HSE06@PBE run on GaAl2PAs2 (P3m1) finished: calculated band gap Eg = 2.0 eV
PBE run on Ca2LaNbO6 (Fm-3m) finished: electron effective mass = 0.66 mₑ
PBEsol run on GeSi5N8 (Pm), -2% biaxial strain in the (001) plane finished: distance from Si to its farthest first-shell neighbor = 1.756 Å, out-of-plane strain ε⊥ for the (001) orientation = 1.488 %
r²SCAN+rVV10 run on SiGe7 (P-43m) finished: bulk modulus K = 79 GPa
SevenNet-l3i5+D3(BJ) (machine-learned potential) run on ScInAlN3 (Imm2), +1.6% strain applied along the [001] axis finished: E_strain = 2.463 meV/atom, uniaxial stress (tension positive) = 4.508 GPa
PBE run on LiAg2Ge (Fm-3m) finished: cell parameter a = 6.431 Å, density ρ = 7.376 g/cm³, nearest-neighbor distance averaged over all atoms = 2.785 Å [experimental value: a = 6.326 Å (diffraction)]
LDA run on Pb2RuNbO6 (P4/mbm) finished: DOS within ~0.4 eV of EF = 0.365 states/eV per atom, electron spin polarization in an energy window around EF = -22.93 %, largest local spin magnetic moment μ_spin = 0.383 μB
MACE-MPA-0 (machine-learned potential) run on ZrCuPb2 (P4/nmm), biaxially strained by +1.2% in the (001) plane finished: E_strain = 2.034 meV/atom, average in-plane stress (tensile positive) = 1.211 GPa
r2SCAN run on LaTaO4 (P-4m2) (remark: doubtful: it includes the strain energy of another functional's geometry) finished: enthalpy of formation = -3.2 eV/atom
rSCAN run on FeSi-type ruthenium monosilicide (P2_13), -2.25% biaxial strain parallel to (001), zero out-of-plane strain finished: calculated lowest direct band-gap energy E_dir = 0.363 eV [experimental value: unstrained RuSi (P213): band gap = 0.26 eV (electrical transport)]
MACE-MPA-0 (machine-learned potential) run on Ga3AlAs2Sb2 (R3m), biaxially strained by +2.25% in the (0001) plane finished: E_strain = 8.971 meV/atom, average in-plane stress (tensile positive) = 2.298 GPa
PW91 run on ScPb2TaO6 (Pmm2) (remark: doubtful: it includes the strain energy of another functional's geometry) finished: enthalpy of formation = -2.4 eV/atom